Calculated properties

GGA-PBEsol run on ordered Sc0.6Ga0.4N in R-3m, No. 166 finished: heat of formation = -1.30 eV per atom
rev-vdW-DF2 run on ordered GeS0.125Se0.875 in Pm, No. 6 finished: d_min(Ge–first shell) = 2.442 angstrom, longest Ge bond length in the first coordination shell = 2.607 angstrom
PET-OMat-S+D3(BJ) (machine-learned potential) run on Y3TaO7 in Cmcm, at 8 GPa finished: volume per atom = 12.6 Å3/atom [lab value: Y3TaO7 (C2221) at ambient pressure: volume = 13.17 Å³/atom (diffraction)]
PET-OMat-S (machine-learned potential) run on tungsten molybdenum nitride WMo5N6 in C2/m, No. 12 finished: bulk modulus = 348 GPa
GGA-PBEsol run on K2Ag2SeTe in P4mm, -1% biaxial strain in the (001) plane (remark: without LO-TO splitting) finished: maximum zone-center phonon frequency (no LO-TO splitting) = 147 cm⁻¹
PBE+D3(BJ) run on BiSbTe3 in Cm, No. 8 finished: calculated energy band gap = 0.00 eV
PET-MAD-S 1.6 (machine-learned potential) run on ordered Ge0.1Si0.9 in Cm, No. 8 finished: shear modulus (VRH average) = 54.36 GPa, Young's modulus E in the Hill approximation = 134.6 GPa, ν_VRH = 0.238, empirically predicted hardness H_V = 8.208 GPa, longitudinal acoustic velocity (polycrystalline average) = 7.725 km s⁻¹, transverse acoustic velocity v_T in polycrystalline form = 4.530 km s⁻¹
r²SCAN run on titanium platinum silicide TiPtSi in F-43m, No. 216 finished: calculated direct gap E_g,dir = 2.062 eV
GGA-PBE run on In2NAs in P3m1, No. 156 (remark: without LO-TO splitting) finished: maximum zone-center phonon frequency (no LO-TO splitting) = 484 cm⁻¹
PBE+D3(BJ) run on tantalum molybdenum sulfide TaMoS4 in P-6m2, No. 187 finished: density of states within about 0.2 eV of the Fermi energy = 0.390 states/eV per atom
r²SCAN run on ferroelectric LiNbO3, initial space group R3c finished: volume per atom = 10.6 Å3/atom [lab value: volume = 10.62 Å³/atom (293 K, diffraction)]
PET-MAD-S 1.6 (machine-learned potential) run on ordered Ba0.5Ca0.5GaBi in P2/m, No. 10, uniaxial strain ∥ [100]: -1.2% finished: volume per atom = 31.2 Å3/atom
PBE+U run on BiNi6PO12 in F-43m, No. 216 finished: volume per atom = 10.7 Å3/atom
DFT-LDA run on gallium nitride GaN in P-6m2, No. 187 finished: bulk modulus = 105 GPa [lab value: GaN (P63mc): bulk modulus = 210 GPa (isotropic average of measured elastic constants)]
GGA-PBEsol run on YAl4BN6 in P3m1, No. 156 finished: volume per atom = 10.8 Å3/atom
DFT-LDA run on tantalum titanium silicide TaTi3Si4 in Pmmm, No. 47 finished: density of states within about 0.2 eV of the Fermi energy = 0.565 states/eV per atom
HSE06@PBE run on barium gallium tantalum oxide Ba2GaTaO6 in P4/mmm, No. 123, +1.2% isotropic strain within the (100) plane finished: calculated direct gap E_g,dir = 3.591 eV
DFT-LDA run on scandium bismuth aluminum oxide Sc2BiAlO6 in R3, No. 146 finished: m_h* (harmonic average over directions) = 1.710 m_0
GGA-PBE run on chromium silicide CrSi2 in Fm-3m, No. 225 (remark: without LO-TO splitting) finished: maximum zone-center phonon frequency (no LO-TO splitting) = 315 cm⁻¹ [lab value: CrSi2 (P6422): highest zone-centre phonon = 456 cm⁻¹ (single crystal, 295 K, circularly polarised Raman)]
GGA-PBE run on WMoO6 in P21/m, -1.5% uniaxial strain along [001] finished: a-axis lattice constant = 6.734 angstrom, b = 5.352 angstrom, lattice constant c = 6.604 angstrom, ρ_calc = 5.436 g/cm^3, mean nearest-neighbour distance = 1.822 angstrom, d_min(O–first shell) = 1.727 angstrom
GGA-PBE run on MnTl3Al2 intermetallic in P321, No. 150 finished: heat of formation = 0.41 eV per atom
GGA-PBEsol run on BO2N, sheet, +0.5% uniaxial strain in its plane, at right angles to a shortest lattice vector finished: a-axis lattice constant = 2.334 angstrom, b = 2.764 angstrom, mean nearest-neighbour distance = 1.433 angstrom, thickness between the outermost atoms = 2.619 angstrom, d_min(O–first shell) = 1.369 angstrom, longest O bond length in the first coordination shell = 1.498 angstrom
r²SCAN run on yttrium manganese copper oxide YMn4Cu3O12 in Im-3, No. 204 finished: magnetic moment = 0.80 μB/atom [lab value: saturation moment per atom = 0.47 μB (distorted perovskite, NaMn7O12 type, 4.2 K, magnetisation isotherms)]
GGA-PBEsol run on copper zirconium tungsten oxide CuZrWO6 in P42nm, No. 102, (110) biaxial strain, ε_∥ = +2%, ε_⊥ = 0 (remark: doubtful) finished: strain-induced change in total energy = 11.43 meV atom⁻¹